YSc2In2N5 (R-3m, #166), +2% uniaxial strain along [1-100], other dimensions held by MACE-MPA-0+D3(BJ) (machine-learned potential) => E_strain 5.349 meV/atom, axial stress under uniaxial loading (tensile positive) 6.741 GPa
In2GaAlS6 (P-6m2) by PBE0@PBE => computed bandgap 2.01 eV
WPdGe (P4/nmm, #129) by PBEsol => near-Fermi-level density of states (DOS, window half-width ≈ 0.2 eV) 0.598 states/eV per atom
NbHf3O8 (C222, #21), +0.8% uniaxial strain along [100] by PBEsol => near-Fermi-level density of states (DOS, window half-width ≈ 0.4 eV) 0.328 states/eV per atom, E_strain 0.246 meV/atom, axial stress under uniaxial loading (tensile positive) 0.868 GPa
HfTi3O8 (Cmmm), +1.5% biaxial strain in the (010) plane by GFN1-xTB (tight binding) => hole effective mass (harmonic mean over directions) 0.795 mₑ, E_strain 4.683 meV/atom, average in-plane stress (tensile positive) 5.040 GPa
Ge2Bi2S5 (Cm, #8) by LDA => computed bandgap 0.51 eV
MgCd2Te3 (P3m1), +2.4% uniaxial strain along [11-20] by GLLB-SC => computed bandgap 1.86 eV
CaTi2SnO6 (Fm-3m, #225) by PBE (remark: doubtful) => hole effective mass (harmonic mean over directions) 0.658 mₑ
Pb6S3Se2Te (P2/m, #10), -2% uniaxial strain along [100] by PBEsol => E_strain 1.983 meV/atom, axial stress under uniaxial loading (tensile positive) -1.105 GPa
Sb2Se2Te, isolated sheet, -1.6% biaxial strain in its plane by LDA => effective mass of electrons 0.11 mₑ
Pb2ZrHfO6 (R3m) by PBEsol => D_calc 9.051 g cm⁻³, mean nearest-neighbour (NN) spacing 2.108 Å, unit cell dimension a 5.842 Å, unit-cell parameter c 14.53 Å, average Hf-site bond length (6 nearest neighbors) 2.078 Å
MgYAuPb (F-43m, #216), +2% biaxial strain in the (001) plane by AM05 => average in-plane stress (tensile positive) 1.636 GPa
ZrNb2MoN4 (P3m1, #156) by r2SCAN => mean atomic volume 11.0 Å^3/atom
HgZnS2 (P3m1, #156) by PBE (remark: doubtful: the gap is so narrow that the bands may be crossed or inverted) => computed direct band gap 0.142 eV
CdI2-type platinum diselenide, +2% uniaxial strain along [0001] by PBE+D3(BJ) => mean atomic volume 20.1 Å^3/atom [observed: unstrained PtSe2 (P-3m1): volume = 20.18 Å³/atom (diffraction)]
TaVMoC3 (P3m1) by PBE => D_calc 9.823 g cm⁻³, mean nearest-neighbour (NN) spacing 2.158 Å, unit cell dimension a 3.076 Å, unit-cell parameter c 7.505 Å, average V-site bond length (6 nearest neighbors) 2.125 Å
AgMnO2 (Cmcm, #63), +2% biaxial strain in the (001) plane by PBEsol => longest center-to-vertex distance in the Ag coordination polyhedron 2.068 Å, strain perpendicular to the (001) plane -1.141 %
In2Al3N5 (R3m, #160), +1% biaxial strain in the (0001) plane by LDA => effective mass of electrons 0.17 mₑ
Mg3Zn4O7 (Cm, #8), Cm order with 43% unlike pairs by LAK (remark: doubtful: it includes the strain energy of another functional's geometry) => relative energy taking the Cm atomic ordering with 48% unlike-species pairs as zero 0.671 meV/atom
Al8C4S3O (R3m), +1% biaxial strain in the (0001) plane by PBEsol => E_strain 2.562 meV/atom, average in-plane stress (tensile positive) 2.881 GPa
HfZrSe4 (C2/m, #12), -1% uniaxial strain along [100] by PBE+D3(BJ) => unit cell dimension a 13.58 Å, lattice parameter b 3.735 Å, unit-cell parameter c 6.442 Å, D_calc 6.715 g cm⁻³, mean nearest-neighbour (NN) spacing 2.668 Å, minimum distance from Se to its nearest neighbors 2.664 Å
CoCuAl (I4mm, #107) by MACE-MPA-0 (machine-learned potential) => elastic constant C44 112.7 GPa, polycrystalline Poisson's ratio ν (Hill average) 0.314, polycrystalline longitudinal sound velocity 5.813 km s⁻¹, isotropic aggregate V_S 3.028 km s⁻¹, elastic Debye temperature θ_D 442.9 K
trigonal Se (P3221) by LDA => mean atomic volume 23.1 Å^3/atom [observed: volume = 27.26 Å³/atom (diffraction)]
HZO (HfZrO4) (Pc, #7), at 8 GPa by r2SCAN (remark: doubtful) => hole effective mass (harmonic mean over directions) 1.696 mₑ